{"compound": "ErH2(BH4)", "space_group": "P-1", "method": "r²SCAN+rVV10", "volume [Å^3/atom]": 8.4}
{"compound": "Mg3Ga2O4", "space_group": "C2/m", "method": "r2SCAN", "volume [Å^3/atom]": 11.3}
{"compound": "ZrSi2N4", "space_group": "P61", "method": "r2SCAN", "volume [Å^3/atom]": 12.0}
{"compound": "HfFeZn2", "space_group": "Pnma", "method": "r2SCAN", "volume [Å^3/atom]": 15.1}
{"compound": "antimony tetroxide", "space_group": "Cm", "system": "no spin", "method": "r2SCAN", "volume [Å^3/atom]": 15.5, "expt.": "SbO2 (Pna21): volume = 12.81 Å³/atom (diffraction)"}
{"compound": "Sb2O3", "space_group": "Pnma", "system": "no spin", "method": "r²SCAN+rVV10", "volume [Å^3/atom]": 17.2, "expt.": "Sb2O3 (Fd-3m): volume = 17.34 Å³/atom (diffraction)"}
{"compound": "InMoO4(O2)", "space_group": "P21/m", "method": "r²SCAN+rVV10", "volume [Å^3/atom]": 16.2}
{"compound": "BaCu2O3", "space_group": "I41/amd", "method": "HSE06", "volume [Å^3/atom]": 14.4}
{"compound": "Ga5RuO4", "space_group": "C2/m", "method": "r2SCAN", "volume [Å^3/atom]": 12.1}
{"compound": "LaBiO2", "space_group": "P-1", "method": "r²SCAN+rVV10", "volume [Å^3/atom]": 20.0}
{"compound": "CuHfSnO5", "space_group": "Cmc21", "method": "r²SCAN+rVV10", "volume [Å^3/atom]": 13.1}
{"compound": "Li3Te2", "space_group": "C2/m", "method": "r2SCAN", "volume [Å^3/atom]": 25.6}
{"compound": "CrRuPt4", "space_group": "Pmmm", "method": "PBEsol", "volume [Å^3/atom]": 14.2}
{"compound": "BaMn4F11", "space_group": "P21", "method": "r2SCAN", "volume [Å^3/atom]": 13.9}
{"compound": "Sr5PtC2S2", "space_group": "Cm", "method": "r2SCAN", "volume [Å^3/atom]": 28.1}
{"compound": "lanthanum chromite", "space_group": "R-3c", "method": "r²SCAN+U", "volume [Å^3/atom]": 11.8, "expt.": "volume = 11.79 Å³/atom (diffraction)"}
{"compound": "Zn2Sb2S5", "space_group": "C2/c", "method": "r²SCAN+rVV10", "volume [Å^3/atom]": 22.3}
{"compound": "NaHgAs", "space_group": "Fddd", "method": "r²SCAN+rVV10", "volume [Å^3/atom]": 27.6}
{"compound": "Hf2Ni3As3", "space_group": "Pnma", "system": "no spin", "method": "r²SCAN+rVV10", "volume [Å^3/atom]": 14.9}
{"compound": "Ca2Ni9O13", "space_group": "Cm", "method": "r2SCAN", "volume [Å^3/atom]": 9.6}
{"compound": "AlVBO4", "space_group": "Pnma", "method": "r²SCAN+U", "volume [Å^3/atom]": 9.1}
{"compound": "MgSbTe3", "space_group": "P-3m1", "system": "no spin", "method": "r²SCAN+rVV10", "volume [Å^3/atom]": 31.3}
{"compound": "CaMg(BO3)F", "space_group": "Pnma", "method": "r2SCAN", "volume [Å^3/atom]": 11.2}
{"compound": "In2Mo3N6", "space_group": "P63/mcm", "method": "r2SCAN", "volume [Å^3/atom]": 11.4}
{"compound": "Au7Sn2C", "space_group": "P42/mmc", "method": "r2SCAN", "volume [Å^3/atom]": 19.2}
{"compound": "AlSnF7", "space_group": "C2221", "method": "r2SCAN", "volume [Å^3/atom]": 12.6}
{"compound": "TiFeCoSi", "space_group": "F-43m", "method": "r2SCAN", "volume [Å^3/atom]": 11.6}
{"compound": "WFe3", "space_group": "Cmcm", "method": "r2SCAN", "volume [Å^3/atom]": 12.5}
{"compound": "NbS4", "space_group": "P-1", "system": "no spin", "method": "r²SCAN+rVV10", "volume [Å^3/atom]": 23.9}
{"compound": "AgAl3O5", "space_group": "P21/m", "method": "r2SCAN", "volume [Å^3/atom]": 9.9}
{"compound": "Ni2Au2Se5", "space_group": "P21/m", "method": "r²SCAN+rVV10", "volume [Å^3/atom]": 20.8}
{"compound": "ZrW2B4", "space_group": "Immm", "method": "r2SCAN", "volume [Å^3/atom]": 10.2}